Within r2SCAN, BaAg2HfF8 (P2/m) (remark: has imaginary modes) is found to have an electronic permittivity of 2.50, a refractive index of 1.58, a birefringence of 0.032, a reflectance below the gap of 0.051, an electronic polarisability of 15.5 Å³ per formula unit and a highest polar longitudinal frequency of 532 cm-1.
quadruple perovskite Sn$_{4}$Cu$_{3}$SrO$_{12}$ was studied in r2SCAN and HSE06, where its electronic permittivity equals 4.28, its ionic permittivity equals 7.79, its refractive index equals 2.07, its birefringence equals 0.000, its reflectance below the gap equals 0.121 and its electronic polarisability equals 28.4 Å³ per formula unit.
CuScS2 (P2/m) was studied in HSE06, where its electronic permittivity equals 7.60, its refractive index equals 2.76, its birefringence equals 0.079, its reflectance below the gap equals 0.219 and its electronic polarisability equals 11.9 Å³ per formula unit.
trigonal PtNa$_{2}$C$_{2}$ (P$\bar{3}$m1, trigonal) was studied in r2SCAN, where its electronic permittivity equals 9.46, its ionic permittivity equals 3.77, its refractive index equals 3.07, its birefringence equals 2.395, its reflectance below the gap equals 0.259 and its electronic polarisability equals 15.9 Å³ per formula unit.
Within r2SCAN and HSE06, tetragonal MnZn$_{2}$MgS$_{4}$ (I$\bar{4}$2m, tetragonal) is found to have an electronic permittivity of 4.71, an ionic permittivity of 2.92, a refractive index of 2.17, a birefringence of 0.005, a reflectance below the gap of 0.136 and an electronic polarisability of 22.1 Å³ per formula unit.
rhombohedral YCa$_{2}$SbO$_{6}$ (R3, rhombohedral) was studied in HSE06, where its electronic permittivity equals 3.48, its refractive index equals 1.87, its birefringence equals 0.023, its reflectance below the gap equals 0.091 and its electronic polarisability equals 14.5 Å³ per formula unit.
Within HSE06, NH4In(C2O4)2·2H2O (P6222) is found to have an electronic permittivity of 2.25, a refractive index of 1.50, a birefringence of 0.039, a reflectance below the gap of 0.040 and an electronic polarisability of 18.5 Å³ per formula unit.
Within HSE06, orthorhombic LiTiO$_{5}$P is found to have an electronic permittivity of 3.36, a refractive index of 1.83, a birefringence of 0.151, a reflectance below the gap of 0.086 and an electronic polarisability of 8.96 Å³ per formula unit.
monoclinic IrPdSr$_{2}$O$_{6}$ (C2/m, monoclinic) was studied in r2SCAN and HSE06, where its electronic permittivity equals 6.71, its ionic permittivity equals 9.50, its refractive index equals 2.59, its birefringence equals 0.435, its reflectance below the gap equals 0.196 and its electronic polarisability equals 21.2 Å³ per formula unit.
Ba3RuO6 (P21/c) was studied in HSE06, where its electronic permittivity equals 5.08, its refractive index equals 2.25, its birefringence equals 0.095, its reflectance below the gap equals 0.148 and its electronic polarisability equals 23.0 Å³ per formula unit.
trigonal GaGeSbSe (P3m1, trigonal) was studied in r2SCAN and r2SCAN+rVV10, where its electronic permittivity equals 10.7, its ionic permittivity equals 1.68, its refractive index equals 3.27, its birefringence equals 0.321, its reflectance below the gap equals 0.283 and its electronic polarisability equals 19.9 Å³ per formula unit.
Within HSE06, ZnMnSiO4 (Cmcm) is found to have an electronic permittivity of 3.32, a refractive index of 1.82, a birefringence of 0.036, a reflectance below the gap of 0.085 and an electronic polarisability of 7.99 Å³ per formula unit.
Within r2SCAN, orthorhombic BiAgSF$_{2}$ (Cmcm, orthorhombic) is found to have an electronic permittivity of 4.92, an ionic permittivity of 53.7, a refractive index of 2.22, a birefringence of 0.174, a reflectance below the gap of 0.143 and an electronic polarisability of 13.3 Å³ per formula unit.
rhombohedral RhScSr$_{3}$O$_{6}$ (R$\bar{3}$c, rhombohedral) was studied in HSE06, where its electronic permittivity equals 4.15, its refractive index equals 2.04, its birefringence equals 0.193, its reflectance below the gap equals 0.117 and its electronic polarisability equals 18.3 Å³ per formula unit.
monoclinic Ta$_{2}$FeS$_{6}$ (Cm, monoclinic) was studied in r2SCAN and r2SCAN+rVV10, where its electronic permittivity equals 11.7, its ionic permittivity equals 2.56, its refractive index equals 3.43, its birefringence equals 1.313, its reflectance below the gap equals 0.301 and its electronic polarisability equals 30.9 Å³ per formula unit.
monoclinic Ni$_{2}$ZnAgF$_{8}$ (C2/m, monoclinic) was studied in r2SCAN+U and HSE06, where its electronic permittivity equals 2.71, its ionic permittivity equals 3.41, its refractive index equals 1.65, its birefringence equals 0.139, its reflectance below the gap equals 0.060 and its electronic polarisability equals 12.6 Å³ per formula unit.
orthorhombic Na$_{2}$S$_{5}$ (Pnma, orthorhombic) was studied in r2SCAN, where its electronic permittivity equals 3.99, its ionic permittivity equals 2.32, its refractive index equals 2.00, its birefringence equals 0.225, its reflectance below the gap equals 0.111 and its electronic polarisability equals 19.4 Å³ per formula unit.
monoclinic ZnVO$_{7}$Se$_{2}$ (P2$_{1}$/c, monoclinic) was studied in HSE06, where its electronic permittivity equals 3.37, its refractive index equals 1.84, its birefringence equals 0.163, its reflectance below the gap equals 0.087 and its electronic polarisability equals 16.4 Å³ per formula unit.
antiperovskite BiCa$_{3}$N was studied in r2SCAN, where its electronic permittivity equals 9.67, its ionic permittivity equals 14.4, its refractive index equals 3.11, its birefringence equals 0.000, its reflectance below the gap equals 0.264 and its electronic polarisability equals 20.7 Å³ per formula unit.
CuAu-ordered GaAlN2 (P-4m2) was studied in HSE06, where its electronic permittivity equals 4.66, its refractive index equals 2.16, its birefringence equals 0.004, its reflectance below the gap equals 0.134 and its electronic polarisability equals 5.71 Å³ per formula unit. When Al0.5Ga0.5N (alloy, P63mc) is measured, the electronic permittivity is 4.4 (film, in the basal plane, infrared ellipsometry).
rhombohedral MnPS$_{3}$ (R$\bar{3}$, rhombohedral) was studied in PBEsol+U, where its electronic permittivity equals 5.95, its ionic permittivity equals 3.38, its refractive index equals 2.44, its birefringence equals 0.593, its reflectance below the gap equals 0.175 and its electronic polarisability equals 15.7 Å³ per formula unit.
YSbO4 (P21/c) was studied in HSE06, where its electronic permittivity equals 3.84, its refractive index equals 1.96, its birefringence equals 0.050, its reflectance below the gap equals 0.105 and its electronic polarisability equals 8.69 Å³ per formula unit.
monoclinic MnCa$_{5}$Se$_{6}$ (C2/m, monoclinic) was studied in HSE06, where its electronic permittivity equals 5.37, its refractive index equals 2.32, its birefringence equals 0.002, its reflectance below the gap equals 0.158 and its electronic polarisability equals 42.1 Å³ per formula unit.
Within r2SCAN and r2SCAN+rVV10, rocksalt BaSe (Fm$\bar{3}$m, cubic) is found to have an electronic permittivity of 4.79, an ionic permittivity of 7.07, a refractive index of 2.19, a birefringence of 0.000, a reflectance below the gap of 0.139 and an electronic polarisability of 9.62 Å³ per formula unit. Experimentally, it has an electronic permittivity of 4.9 (rock-salt) and a refractive index of 2.268 (B1, at 589 nm).